DFT results

At the SevenNet-l3i5 (machine-learned potential) level, monoclinic Ni2PAs (#12) (biaxial ε∥ = +2.4%, (100) plane) shows a volume of 13.7 Å³ per atom. According to r2SCAN, BC8 Si has a volume of 18.3 Å³ per atom. Experimentally, it has a volume of 18.26 Å³/atom (diffraction). At the LDA level, monoclinic AlIn3Sb4 (#8) shows a volume of 32.3 Å³ per atom. At the PBE level, trigonal In6PAs5 (#156) shows a volume of 29.3 Å³ per atom. At the MACE-MPA-0 (machine-learned potential) level, orthorhombic RuB2 (#59) (uniaxially strained by +1% along [001]) shows a volume of 8.9 Å³ per atom. Experiment gives unstrained RuB2 (Pmmn) a volume of 8.97 Å³/atom (diffraction). At the PBEsol level, monoclinic Ga2PAs (#8) shows a volume of 21.3 Å³ per atom. According to MACE-MPA-0+D3(BJ) (machine-learned potential), monoclinic Pb3Hf2TiO9 (#6) has a volume of 13.9 Å³ per atom. According to PET-OMAD-S (machine-learned potential), LuY2O4Cl (P4/mmm) (at 3 GPa) has a volume of 15.4 Å³ per atom. According to PBEsol, monoclinic MgSc2ZrO6 (#14) has a volume of 11.0 Å³ per atom. At the rigid-ion Morse (force field) level, rhombohedral ScAlO3 (#155) (uniaxially strained by +1% along [0001]) shows a volume of 10.1 Å³ per atom. Measurements on unstrained ScAlO3 (Pnma) find a volume of 9.30 Å³/atom (293 K, diffraction). According to PBE, hexagonal W2MoN3 (#187) (uniaxially strained by -3% along [1-100]) has a volume of 10.1 Å³ per atom. According to PBE, trigonal MgZnSSe (#156) (biaxial ε∥ = +2%, (0001) plane) has a volume of 24.0 Å³ per atom. According to PBE+D3(BJ), monoclinic TiSnS2Se2 (#10) has a volume of 21.9 Å³ per atom. At the SevenNet-l3i5+D3(BJ) (machine-learned potential) level, tetragonal Sr2HfTiO6 (#87) (biaxial ε∥ = -1%, (001) plane) shows a volume of 12.7 Å³ per atom. At the MACE-MPA-0 (machine-learned potential) level, rhombohedral Cr3ReSi4 (#146) shows a volume of 13.0 Å³ per atom. According to LDA, hexagonal HgTe (#181) has a volume of 30.2 Å³ per atom. Experiment gives HgTe (F-43m) a volume of 33.50 Å³/atom (diffraction).